Calculated properties

crystal & symmetry & system & functional & remark & result & observed \\
\hline
Co5Ru2Ge2Si2 & P3m1, trigonal & - & DFT (PBEsol) & - & energy of formation -0.21 eV per atom & - \\
chalcopyrite CdGeAs2 (110) & I-42d, tetragonal & 4.2 Å film & DFT (PBEsol) & - & electron affinity 4.39 eV & - \\
MgZn2-type Al2Hf & - & - & DFT (PBE) & - & volume 17.3 Å³ per atom & - \\
Zr-Ir compound Zr2Ir & I4/mcm, tetragonal & - & PET-OMAD-S (machine-learned potential) & - & volume 19.6 Å³ per atom & - \\
orthorhombic CrB (001) & - & 4.3 Å film & DFT (LDA) & - & density of states within about 0.2 eV of the Fermi level 0.785 states/eV per atom; spin polarisation near the Fermi level 23.54 %; largest spin moment on one atom 1.265 μB & - \\
Ga3Te2Se & - & neutral Ga vacancy (V_Ga) (site 6 of 6) in a sheet, 36-atom cell & DFT (PBEsol) & doubtful & ionization potential 5.14 eV & - \\
PdSeS & P21/c & N substituting for S, 1 in 8 & SevenNet-l3i5 (machine-learned potential) & doubtful: it includes the strain energy of another functional's geometry & substitution energy 2.14 eV & - \\
Sc2Te3 (scandium telluride) & R-3m, rhombohedral & two-dimensional crystal, 3 layers & PBE+D3(BJ) & - & ionization potential 5.12 eV & - \\
Al2CS & R3m, rhombohedral & - & DFT (PBE) & - & lattice constant a 3.457 Å; lattice constant c 18.23 Å & - \\
Sb8PTe11 & - & two-dimensional crystal & hybrid DFT (HSE06) & - & theoretical widest gap near the Fermi level 0.966 eV; theoretical gap between filled and empty levels 0.000 eV; largest spin moment on one atom 0.115 μB & - \\
NaCl-type LiI & - & - & DFT (PBE) & - & mean electronic relative permittivity 4.128; long-wavelength refractive index (mean over directions) 2.032; birefringence (extraordinary less ordinary index) 0.000 & electronic permittivity 3.8, refractive index 1.955 (at 589.3 nm) \\
4H-Ge (0001) & - & 20.0 Å film, hydrogen-capped & DFT (LDA) & - & electron affinity 3.49 eV & - \\